- O₄TaY (space group #4): GGA-PBE energy of formation -3.17 eV/atom; vs experiment: O4TaY (M' monoclinic, P2/c): formation enthalpy -2067 kJ/mol (powder, 298 K, oxide melt solution calorimetry with literature oxide enthalpies)
- ordered BiSbS₁.₅Te₁.₅ (space group #8): LDA (remark: doubtful: it includes the strain energy of another functional's geometry) energy of formation -0.23 eV/atom
- 3R-S₂Ta: PET-MAD-S 1.6 (machine-learned potential) (remark: doubtful: it includes the strain energy of another functional's geometry) energy of formation -1.21 eV/atom; vs experiment: S2Ta (P63/mmc): formation enthalpy -1.223 eV/atom (powder, Kubaschewski's thermochemical tables)
- Na2PdAs2 (space group Cmcm): PET-MAD-S 1.6+D3(BJ) (machine-learned potential) energy of formation -0.51 eV/atom